Simulation summary

Formula  Space group  Method  Result  experiment
Ba7Al2Se9  P312  hybrid DFT (HSE06)  calculated smallest direct band-gap energy Eg,dir 2.31 eV; calculated band gap in the presence of spin-orbit coupling 2.22 eV  -
trigonal palladium oxide (PdO₂)  No. 164  hybrid DFT (HSE06)  calculated smallest direct band-gap energy Eg,dir 2.88 eV  -
orthorhombic Cu₃Bi₂LaO₃Se₃  No. 59  hybrid DFT (HSE06)  calculated smallest direct band-gap energy Eg,dir 1.81 eV; calculated band gap in the presence of spin-orbit coupling 1.34 eV  -
tetragonal strontium manganese silicide (SrMnSi)  No. 129  hybrid DFT (HSE06)  calculated smallest direct band-gap energy Eg,dir 0.17 eV  -
Mg2CdS3  I4/mmm  hybrid DFT (HSE06)  calculated smallest direct band-gap energy Eg,dir 3.23 eV  -
cubic bismuth oxide (Bi₂O₃)  No. 220  DFT (r2SCAN)  calculated smallest direct band-gap energy Eg,dir 3.14 eV  Bi2O3 (β, tetragonal, P-421c): band gap = 2.58 eV
monoclinic SnSi₂O₆  No. 15  hybrid DFT (HSE06)  calculated smallest direct band-gap energy Eg,dir 5.07 eV; calculated band gap in the presence of spin-orbit coupling 4.98 eV; mass density 3.97 g/cm3; E_compound − E_competing phases 88 meV per atom  -
Ba5Sn2O9  C2/m  hybrid DFT (HSE06)  calculated smallest direct band-gap energy Eg,dir 3.71 eV  -
Cs2SiTe3  C2/m  hybrid DFT (HSE06)  calculated smallest direct band-gap energy Eg,dir 1.93 eV; calculated band gap in the presence of spin-orbit coupling 1.79 eV  -
monoclinic francium scandium oxide (Fr₂Sc₄O₇)  No. 14  r²SCAN+rVV10  calculated smallest direct band-gap energy Eg,dir 4.63 eV  -
trigonal indium gallium hafnium selenide (InGa₂Hf₃Se₉)  No. 162  hybrid DFT (HSE06)  calculated smallest direct band-gap energy Eg,dir 1.56 eV; calculated band gap in the presence of spin-orbit coupling 0.95 eV  -
Si9O4N6  P21  hybrid DFT (HSE06)  calculated smallest direct band-gap energy Eg,dir 2.63 eV  -
tetragonal Ga₂SiTe  No. 115  hybrid DFT (HSE06)  calculated smallest direct band-gap energy Eg,dir 1.74 eV  -
beta-GaS  P63/mmc  hybrid DFT (HSE06)  calculated smallest direct band-gap energy Eg,dir 2.74 eV; calculated band gap in the presence of spin-orbit coupling 2.31 eV  smallest direct gap = 3.05 eV, band gap = 2.5 eV
trigonal silver bismuth sulfide (AgBiS₂)  No. 156  DFT (r2SCAN)  calculated smallest direct band-gap energy Eg,dir 1.21 eV  -
monoclinic lithium hafnium oxide (Li₂HfO₃)  No. 15  hybrid DFT (HSE06)  calculated smallest direct band-gap energy Eg,dir 6.14 eV; mass density 6.65 g/cm3; E_compound − E_competing phases 5 meV per atom  Li2HfO3 (Cc): density = 6.54 g/cm³ (directly measured, not X-ray density)
triclinic GaC₅NH₅I₃  No. 2  hybrid DFT (HSE06)  calculated smallest direct band-gap energy Eg,dir 3.87 eV  -
cubic silver zinc chloride (Ag₂ZnCl₄)  No. 227  LAK  calculated smallest direct band-gap energy Eg,dir 2.73 eV  -
monoclinic indium sulfide (In₆S₇)  No. 11  hybrid DFT (HSE06)  calculated smallest direct band-gap energy Eg,dir 0.81 eV; calculated band gap in the presence of spin-orbit coupling 0.81 eV  band gap = 0.64 eV (single crystal, electrical conductivity and Hall coefficient against temperature)
CuZn2GaTe4  I-42m  HSE06+D3  calculated smallest direct band-gap energy Eg,dir 1.91 eV; calculated band gap in the presence of spin-orbit coupling 1.62 eV; mass density 5.98 g/cm3; E_compound − E_competing phases 4 meV per atom  -
Bi6Zn2Te4Se2S5  P-3m1  hybrid DFT (HSE06)  calculated smallest direct band-gap energy Eg,dir 0.53 eV; calculated band gap in the presence of spin-orbit coupling 0.00 eV  -
NaAlGe2P4  Pc  hybrid DFT (HSE06)  calculated smallest direct band-gap energy Eg,dir 1.74 eV; calculated band gap in the presence of spin-orbit coupling 1.72 eV  -
monoclinic Be₈BCl₃F₁₆  No. 3  hybrid DFT (HSE06)  calculated smallest direct band-gap energy Eg,dir 6.42 eV  -
LiMgPdSn-type AlCoFeTi  -  hybrid DFT (HSE06)  calculated smallest direct band-gap energy Eg,dir 1.45 eV  -
tetragonal copper magnesium titanium telluride (Cu₂MgTiTe₄)  No. 111  r²SCAN+rVV10  calculated smallest direct band-gap energy Eg,dir 1.29 eV  -
trigonal HgAs₂O₆  No. 162  hybrid DFT (HSE06)  calculated smallest direct band-gap energy Eg,dir 3.52 eV; calculated band gap in the presence of spin-orbit coupling 2.58 eV  -
orthorhombic BaGeN₂  No. 64  hybrid DFT (HSE06)  calculated smallest direct band-gap energy Eg,dir 3.41 eV; calculated band gap in the presence of spin-orbit coupling 3.41 eV  -
SrCa2F6  P-3m1  hybrid DFT (HSE06)  calculated smallest direct band-gap energy Eg,dir 9.37 eV  -
AgNbMoS4  Cmcm  hybrid DFT (HSE06)  calculated smallest direct band-gap energy Eg,dir 1.16 eV  -
monoclinic Zr₂N₂Te  No. 15  hybrid DFT (HSE06)  calculated smallest direct band-gap energy Eg,dir 1.29 eV; calculated band gap in the presence of spin-orbit coupling 1.21 eV  -
HgCdBe2Te4  I-4  hybrid DFT (HSE06)  calculated smallest direct band-gap energy Eg,dir 1.99 eV; calculated band gap in the presence of spin-orbit coupling 1.70 eV  -
orthorhombic thallium indium zirconium oxide (Tl₃InZr₂O₁₀)  No. 31  hybrid DFT (HSE06)  calculated smallest direct band-gap energy Eg,dir 1.87 eV; calculated band gap in the presence of spin-orbit coupling 1.86 eV  -